According to r²SCAN, hexagonal In2BP3O12 [P63/m, hexagonal] (remark: without LO-TO splitting) has a top zone-centre optical mode of 1390 cm^-1.
According to r²SCAN, rhombohedral KScS2 [R-3m, rhombohedral] has a volume per atom of 23.0 A^3/atom. Experiment gives it a volume of 22.76 Å³/atom (292 K, diffraction).
At the r2SCAN+rVV10 and HSE06 level, orthorhombic CH5MnO4P [Pnma, orthorhombic] shows an ε(0) of 5.1.
According to r2SCAN + spin-orbit coupling, conduction electrons in monoclinic CdC6O4Cl2·3H2O [C2/c, monoclinic] (remark: The undoped crystal's own electrons and holes change the coefficient by 10 μV/K or more up to 10¹⁸ per cm³ at 900 K, and the second set's often at heavier doping and lower temperature too. Those values hang on the gap, and on giving electrons and holes the same relaxation time. r2SCAN usually makes a gap too narrow. HSE06 gives these bands a gap of 2.11 eV; The electrons are so heavy that they may hop rather than move in bands, which the calculation assumes) has a 600 K Seebeck coefficient when doped to 1e+18 carriers per cubic centimeter of -728 μV/K, a 600 K Seebeck coefficient when doped to 1e+19 carriers per cubic centimeter of -530 μV/K, a 600 K Seebeck coefficient when doped to 1e+20 carriers per cubic centimeter of -331 μV/K and a 600 K Seebeck coefficient when doped to 1e+21 carriers per cubic centimeter of -128 μV/K.
At the r2SCAN+rVV10 level, monoclinic SiAs [C2/m, monoclinic] (absolute temperature 600 K) shows a κ_ph of 12 W m⁻¹ K⁻¹, a lattice thermal conductivity κ_pure of isotopically pure material of 12 W m⁻¹ K⁻¹, a lattice thermal conductivity of a polycrystal with 100 nm grains of 6.3 W m⁻¹ K⁻¹, a lattice thermal diffusivity of 6.7 mm²/s, a C_V of 1.74 MJ/(m³ K) and an anharmonic phonon line width in % of frequency (heat-capacity-weighted average) of 0.87.
According to r2SCAN+U, rhombohedral MgCoFe4O8 [R3m, rhombohedral] has a specific heat at constant volume at 298 K of 0.613 J/(g K).
At the r2SCAN + spin-orbit coupling level, positive charge carriers (holes) in monoclinic RbZn(HSeO3)2Cl [P2/c, monoclinic] (remark: The holes are so heavy that they may hop rather than move in bands, which the calculation assumes) shows a 900 K Seebeck coefficient when doped to 1e+18 carriers per cubic centimeter of 826 μV/K, a 900 K Seebeck coefficient when doped to 1e+19 carriers per cubic centimeter of 628 μV/K, a 900 K Seebeck coefficient when doped to 1e+20 carriers per cubic centimeter of 429 μV/K and a 900 K Seebeck coefficient when doped to 1e+21 carriers per cubic centimeter of 230 μV/K.
According to r²SCAN, tetragonal KNaSmTaO5 [P4/nmm, tetragonal] has a specific heat at constant volume at 298 K of 0.383 J/(g K).